Pr2MgGe2 (P4/mbm): theory against experiment

Volume
- measured: 24.42 Å³/atom (diffraction)
- calculated, DFT-PBE: 25.18 Å³/atom
- calculated, DFT (r2SCAN): 25 Å³/atom